Simulation summary

r2SCAN gives TiS [P$\bar{6}$m2] a theoretical band gap of 0.0 eV. LDA predicts that Sc$_3$Pt$_2$ (10$\bar{1}$0) [P$\bar{3}$m1] (11.8-Å-thick slab) has a theoretical band gap of 0.0 eV. HSE06 predicts that Nb$_2$Ru$_3$Al (110) [P4/mmm] (8.8-Å-thick slab) has a theoretical band gap of 0.0 eV. HSE06 predicts that Au$_3$In$_5$Sb (010) [Imm2] (20.9-Å-thick slab) has a theoretical band gap of 0.0 eV. GLLB-SC predicts that ZnCd$_2$Te$_3$ [Cmc2$_1$] has a theoretical band gap of 1.5 eV. HSE06 gives Ca$_6$CuPd$_2$Au$_3$ [Cmmm] a theoretical band gap of 0.0 eV. HISS+SOC predicts that Sb$_2$OS$_2$ (100) [Cmc2$_1$] (3.9-Å-thick slab) (remark: doubtful: the cells may differ in a second way, such as a distortion that only some of them made, so their differences needn't come from the stated change) has a theoretical band gap of 2.3 eV. HSE06 gives AuZn$_5$ (10$\bar{1}$0) [P$\bar{6}$2m] (4.1-Å-thick slab) a theoretical band gap of 0.0 eV. N12-SX predicts that a slab model of the (010) surface of HCdOF (ca. 11 Å thick, in the ordered crystal's own setting) has a theoretical band gap of 3.9 eV. In experiments on bulk TlSbS2 (P-1), the band gap is 1.54 eV (300 K, indirect, electroabsorption). LDA gives the (100) surface of weissbergite (TlSbS2) [P-1] (8.6 Å film) a theoretical band gap of 1.3 eV. r²SCAN+SOC gives AuInBi [P6$_3$mc] a theoretical band gap of 0.0 eV. PBEsol gives Zn$_4$SSe$_2$Te (11$\bar{2}$0) [R3m] (6.0-Å-thick slab) a theoretical band gap of 1.9 eV. HISS gives Ba$_6$PdAg$_5$ (010) [Cmmm] (16.7-Å-thick slab) a theoretical band gap of 0.0 eV. HSE06+D3(BJ) predicts that ordered ZrTe$_{0.25}$S$_{0.25}$Se$_{1.5}$ [Pm, no. 6] has a theoretical band gap of 0.4 eV. HSE06 gives the (100) surface of YAgS2 [C2/m] (13.0 Å film) a theoretical band gap of 3.1 eV. When bulk CrSbS3 (Pnma) is measured, the band gap is 0.9 eV (resistivity against temperature). PBEsol+DMFT predicts that CrSbS$_3$ (001) [Pnma] (6.3-Å-thick slab) has a theoretical band gap of 1.2 eV.